Computed values

When tetragonal ordered Ga0.5In0.5P (No. 115) is calculated with GGA-PBEsol, the calculated band-gap energy is 0.96 eV. As measured, Ga0.5In0.5P (phase not stated) has a band gap of 1.83 eV (p-type layer in tandem cell). When BN (P-6m2) (-1.5% biaxial strain in the (0001) plane) is calculated with rev-vdW-DF2, the calculated band-gap energy is 4.42 eV. As measured, unstrained BN (P-6m2) has an optical gap of 6.04 eV (deep-UV cryogenic micro-photoluminescence of the exciton). We ran GW (G₀W₀@PBE) on K2Te (Fm-3m) (at 3 GPa) and found that its calculated band-gap energy is 4.10 eV. When cubic indium monophosphide (No. 216) (under 8 GPa pressure) is calculated with HSE, the calculated band-gap energy is 2.06 eV. As measured, InP (F-43m) at ambient pressure has a band gap of 1.35 eV (300 K). When tetragonal ordered Cs0.5Rb0.5I (No. 123) is calculated with PBEsol0, the calculated band-gap energy is 5.48 eV. When 2H-LiNbS2 (P63/mmc) is calculated with GW (G₀W₀@PBE), the calculated band-gap energy is 1.06 eV. When hexagonal tungsten monocarbide (No. 187) (under 2.5 GPa pressure) is calculated with DFT-LDA, the calculated band-gap energy is 0.00 eV. Experiment gives WC (P-6m2) at ambient pressure a band gap of 0 eV (a metal, no gap). We ran GW (G₀W₀@PBE) on BeTe (F-43m) and found that its calculated band-gap energy is 2.82 eV. As measured, it has a band gap of 2.8 eV (zinc blende, 300 K, indirect, optical reflection). We ran HSE06@PBE on trigonal ordered Ga0.5Al0.5N (No. 156) (-1% biaxial strain parallel to (11-20)) and found that its calculated band-gap energy is 4.29 eV. We ran PBE0@PBE on Ruddlesden-Popper Ba2SnO4 (I4/mmm) and found that its calculated band-gap energy is 5.13 eV. When TiCoCuAl (P4mm) is calculated with r²SCAN, the calculated band-gap energy is 0.00 eV. When CuPt-type In0.5Al0.5P is calculated with HSE06@PBE, the calculated band-gap energy is 2.04 eV. When In0.5Al0.5P (alloy, F-43m) is measured, the smallest direct gap is 2.69 eV (film, 5 K). When tetragonal zirconium(II) hydride (under 16 GPa pressure) is calculated with GGA-PBE, the calculated band-gap energy is 0.00 eV. When zinc-blende BP (F-43m) (-0.75% uniaxial strain along [111]) is calculated with WC, the calculated band-gap energy is 1.12 eV. In the lab, unstrained BP (zincblende, F-43m) shows a band gap of 2.1 eV (300 K). We ran GGA-PBEsol on Mg2TiSiO6 (R3) and found that its calculated band-gap energy is 3.45 eV. When zinc blende ZnS (under 7.5 GPa pressure) is calculated with GW (G₀W₀@PBE), the calculated band-gap energy is 3.77 eV. In experiments on ZnS (β, F-43m) at ambient pressure, the band gap is 3.6 eV (0 K). We ran HSE06@PBE on InGaN2 (P-4m2) (-1% biaxial strain in the (110) plane) and found that its calculated band-gap energy is 1.34 eV. Experimentally, In0.5Ga0.5N (alloy, wurtzite, P63mc) has a band gap of 1.75 eV (film, 295 K, optical absorption). When body-centered cubic molybdenum (+1% [111] uniaxial strain) is calculated with revPBE, the calculated band-gap energy is 0.00 eV. As measured, unstrained Mo (Im-3m) has a band gap of 0 eV (a metal, no gap). When tetragonal lanthanum sulfobromide (LaSBr) (No. 129) is calculated with HSE06@PBE, the calculated band-gap energy is 1.99 eV. We ran HSE on half-Heusler ScNiSb (F-43m) (-0.5% biaxial strain in the (111) plane) and found that its calculated band-gap energy is 0.38 eV. Measurements on unstrained ScNiSb (F-43m) find a band gap of 0.38 eV (Arrhenius fit of resistivity). We ran GGA-PBE on fluorite-type CoSi2 (Fm-3m) (at 10 GPa) and found that its calculated band-gap energy is 0.00 eV. When antifluorite dipotassium monosulfide is calculated with r²SCAN, the calculated band-gap energy is 2.75 eV. When WAs2 (C2/m) is calculated with DFT-LDA, the calculated band-gap energy is 0.00 eV. When rhombohedral C2SiTi (No. 160) (+0.75% biaxial strain parallel to (0001)) is calculated with PW91, the calculated band-gap energy is 1.30 eV. We ran PBE0 on gallium(III) antimonide-I ([001] axis strained by -3%, remaining dimensions unchanged) and found that its calculated band-gap energy is 1.76 eV. Experiment gives unstrained GaSb (F-43m) a band gap of 0.67 eV (298 K). When zinc-blende CdSe (F-43m) is calculated with PBE+SOC, the calculated band-gap energy is 0.48 eV. Experimentally, it has a band gap of 1.7 eV (zincblende, 300 K). When B3P2Sb (Imm2) is calculated with GGA-PBEsol, the calculated band-gap energy is 0.46 eV. We ran GW (G₀W₀@LDA) on cubic diamond (carbon) and found that its calculated band-gap energy is 5.63 eV. In the lab, C (Fd-3m) shows a band gap of 5.48 eV (diamond, CVD). When brucite MgH2O2 (P-3m1) is calculated with HSE, the calculated band-gap energy is 6.41 eV. We ran HSE06@PBE on rock salt lithium chloride (No. 225) and found that its calculated band-gap energy is 7.87 eV. When LiCl (Fm-3m) is measured, the optical gap is 8.6 eV (lowest absorption peak). We ran mBJ on α-quartz silicon(IV) oxide (+2.4% [0001] uniaxial strain) and found that its calculated band-gap energy is 8.38 eV. In the lab, unstrained SiO2 (quartz, P3121) shows a band gap of 9.0 eV (approximate). We ran WC+SOC on cubic potassium metatantalate (+1.2% biaxial strain parallel to (001)) and found that its calculated band-gap energy is 1.90 eV. Experimentally, unstrained KTaO3 (perovskite, Pm-3m) has a band gap of 3.6 eV.